Calculated properties

Compound	Space group	System	measured	Theory	Remark	Result
Gd2CN2O2	P-3m1	-	-	DFT (r2SCAN)	-	E_form -2.37 eV per atom
SnTl4Se8	R3m, no. 160	-	-	PET-MAD-S 1.6 (machine-learned potential)	-	c11 54.74 GPa; c12 32.19 GPa; c13 26.18 GPa; c33 67.49 GPa; c44 -0.70 GPa
Ru4PtPd4Co4	I4/m, no. 87	-	-	PBEsol+DMFT	-	largest paramagnetic-state d-shell local moment at long times 0.993 Bohr magnetons; maximum equal-time d-shell moment 1.712 Bohr magnetons; quasi-particle mass in units of the bare band mass 2.053
Ga2In2GeO8	C2/m, no. 12	-	-	DFT-PBEsol	-	E_form -1.79 eV per atom
Ni3PdZr2HfSb4	Pm, no. 6	-	-	SevenNet-l3i5 (machine-learned potential)	-	lowest zone-centre optic mode frequency (negative when imaginary) 38.45 1/cm
ordered MnSi0.5Ge0.5	P21, no. 4	+1.6% equibiaxial strain in (001), other strain components zero	unstrained MnSi0.5Ge0.5 (alloy, B20 cubic chiral, P213): saturation moment per atom 0.5 μB (high-field magnetization)	DFT (r2SCAN)	-	magnetization M 1.11 Bohr magnetons per atom
PtUP2	P4/nmm, no. 129	-	-	hybrid DFT (HSE06)	doubtful: it includes the strain energy of another functional's geometry	E_form -0.97 eV per atom
anticotunnite Mg2Ge	-	(001) biaxial strain, ε = +1.6%	-	DFT (LDA)	-	average DOS within approximately ±0.4 eV of the Fermi level 0.203 states/eV per atom; strain energy 3.528 meV atom⁻¹; avg. in-plane stress (+ = tension) 1.788 GPa
Ni3Cr3Ca2SrP6	F222, no. 22	pressure: 3 GPa	-	hybrid DFT (HSE06)	-	calculated bandgap 0.00 eV
XeF4	I4/m	+3% shear strain between [001] and [110]	-	rVV10	-	strain energy 0.230 meV atom⁻¹; τ_shear 0.156 GPa
Ta4VW	Pmmm	-	-	PET-OMat-S (machine-learned potential)	-	E_form -0.01 eV per atom
Al2NiCoIr2Hf2	P-4m2, no. 115	uniaxial strain ε = -2% along [100]	-	DFT (r2SCAN)	-	lattice parameter c 6.282 Å; density 12.90 g cm⁻³; average nearest-neighbor distance 2.649 Å; minimum first-shell distance around Ni 2.647 Å; longest Ni bond length in the first coordination shell 2.714 Å; mean ε_trans 0.685 %
NbSiC2	R3m, no. 160	-	-	DFT-PBEsol	-	average DOS within approximately ±0.2 eV of the Fermi level 0.466 states/eV per atom; Fermi-surface average of vF 3.324 10⁵ m/s
Sc5SbBi4	Immm, no. 71	-	-	DFT (r2SCAN)	-	V/N 26.9 Å^3/atom
NbGaSr2O6	I4/m, no. 87	-	-	DFT-PBEsol	-	c33 290.8 GPa; c44 32.18 GPa; Poisson's ratio (Hill) 0.347; longitudinal sound velocity vl (polycrystalline) 6.492 km/s; speed of sound (shear waves, polycrystal) 3.143 km/s; θD^el 457.1 K
ordered Co3Si0.5Ge1.5	Cm, no. 8	uniaxial strain ε = -1.2% along [001]	-	DFT (r2SCAN)	-	V/N 12.1 Å^3/atom
Fe2TiSi	Fm-3m, no. 225	-	-	RPA@PBEsol	doubtful: it includes the strain energy of another functional's geometry	E_form -0.60 eV per atom
Al3Ru6Y2B	P-6m2, no. 187	-	-	hybrid DFT (HSE06)	doubtful: it relaxed to a cell whose proportions differ from the given one's by over 8%	V/N 15.8 Å^3/atom
ordered Ga0.5Al0.5S	P-6m2, no. 187	-	-	rev-vdW-DF2	-	bulk modulus 35 GPa
C18H10S4	P-1, no. 2	-	-	r2SCAN+D3(BJ)	-	V/N 12.0 Å^3/atom
Hg3PbTe4	Cm, no. 8	-	-	DFT (r2SCAN)	doubtful: a label or description may not fit the structure that was computed	E_form -0.17 eV per atom
C28H12F4N4O2S2	P-1, no. 2	pressure: 3 GPa	-	r2SCAN+D3(BJ)	doubtful: two programs disagree under rVV10	harmonic mean of the directional hole effective masses 0.969 m_e
Zr2Ti2Si3GeTe4	C2	-	-	OFR2	doubtful: it includes the strain energy of another functional's geometry	E_form -0.74 eV per atom
Mn2NiZnC	P4/mmm	-	-	DFT-PBEsol	-	magnetization M 0.81 Bohr magnetons per atom